formula & space group & system & method & result & measured \\
\hline
Li8Au & I4/mmm & - & r2SCAN meta-GGA & A({001})/A_total from the Wulff construction 3.4 % & - \\
L12 Fe3Ga & Pm-3m & neutral Fe vacancy, Fe-rich & r2SCAN meta-GGA & energy of formation 1.70 eV & - \\
CdInSbTe & Pmn21, #31 & - & HSE06 hybrid DFT & calculated E_g 0.86 eV & - \\
Mg16TiAl12(100) & I-43m, #217 & - & r2SCAN meta-GGA & vacuum work function 3.95 eV & - \\
LiNiCoS4 & Imma, #74 & spin polarisation off & r2SCAN meta-GGA & bulk modulus 85 GPa & - \\
CaZnAl3 & I4mm, #107 & - & r2SCAN meta-GGA & magnetization M 0.00 Bohr magnetons per atom & - \\
Hf8Ti15TaO48 & Cm, #8 & - & HSE06 hybrid DFT & calculated E_g 0.85 eV & - \\
half-Heusler LiMgSb & F-43m & - & r²SCAN+rVV10 & ρ 3.51 g/cc; formation energy ΔE_cp relative to the most competing phases -88 meV/atom; cohesive energy 2.76 eV/atom & - \\
CdI2-type hafnium disulphide & - & - & r²SCAN+rVV10 & static k value 25.3 & static permittivity 23.1 (CdI2 type, in the basal plane, 298 K, infrared reflectance) \\
GaCrO3 & R-3 & - & HSE06 hybrid DFT & calculated E_g 5.08 eV & - \\
SrTi2O5 & Pnma & (001) surface & r2SCAN meta-GGA & specific surface energy 0.92 J/m2 & - \\
Fe4Al3Si & P4/mmm, #123 & - & r2SCAN meta-GGA & bulk modulus 166 GPa & - \\
pyrophanite (manganese(II) titanate) & R-3, #148 & - & HSE06 hybrid DFT & calculated E_g^dir 3.76 eV; ρ 4.63 g/cc; formation energy ΔE_cp relative to the most competing phases -22 meV/atom & density 4.605 g/cm³ (pyrophanite, ilmenite type, 298 K, X-ray diffraction) \\
Ga4SiO8 & C2/m, #12 & As_{i} & the study of a defect (r²SCAN, against HSE06's band edges) & energy of formation of the defect with the Fermi energy at the gap centre, in the growth limit that favours it 2.50 eV; midgap interstitial formation energy E_form relative to the elemental phase 2.50 eV & - \\
copper oxyselenite-II(011) & - & - & r2SCAN meta-GGA & E_ads(H) from r2SCAN -1.42 eV & - \\
TaCr2 & P63/mmc & - & DFT-LDA & bulk modulus 275 GPa & - \\
RbCd(NO3)Cl2 & P63/mmc, #194 & - & r²SCAN+rVV10 & formation energy from the elements -1.21 eV/atom & - \\
Ag2HgSnTe3S & Cm & - & r²SCAN+rVV10 & ρ 6.44 g/cc; formation energy ΔE_cp relative to the most competing phases 46 meV/atom; cohesive energy 2.81 eV/atom & - \\
Zn3Al2Se6 & C2 & - & HSE06 hybrid DFT & calculated E_g 2.86 eV & - \\
Bi2SeS2(100) & Pnma, #62 & - & r²SCAN+rVV10 & valence band maximum below the vacuum level 5.71 eV & - \\
α-gallium orthophosphate & - & - & DD-RSH-CAM & bandgap calculated with the DD-RSH-CAM functional 9.58 eV & band gap 7.1 eV \\
alpha-zirconium(0001) & - & sites: 1 & RPA, on RPBE's structures & E_ads(H) from the RPA -1.08 eV & - \\
PbHf2O5 & Cmmm & (110) surface & r2SCAN meta-GGA & specific surface energy 0.85 J/m2 & - \\
double perovskite NaGdMgWO6 & - & - & r2SCAN meta-GGA & formation energy from the elements -2.89 eV/atom & - \\